How well do first-principles methods describe hcp Sm (P63/mmc)?

### Density
| source | value | notes |
|---|---|---|
| expt. | 7.353 g/cm³ | β, hcp, 723 K, phase stabilized by impurities |
| DFT-PBEsol | 7.248 g/cm³ | calculated |
| DFT (r2SCAN) | 7.18 g/cm³ | calculated |

### Lattice constant c
| source | value | notes |
|---|---|---|
| expt. | 5.845 Å | β (hcp), high-temperature phase, above 734 C |
| expt. | 5.876 Å | diffraction |
| DFT-PBEsol | 5.919 Å | calculated |

### Lattice constant a
| source | value | notes |
|---|---|---|
| expt. | 3.663 Å | β, hcp, phase stable above 734 C |
| expt. | 3.619 Å | β |
| expt. | 3.644 Å | diffraction |
| DFT-PBEsol | 3.666 Å | calculated |

### Volume
| source | value | notes |
|---|---|---|
| expt. | 33.79 Å³/atom | diffraction |
| PET-OMat-S (machine-learned potential) | 34.27 Å³/atom | calculated |
| DFT-PBEsol | 34.45 Å³/atom | calculated |
| DFT (r2SCAN) | 34.8 Å³/atom | calculated |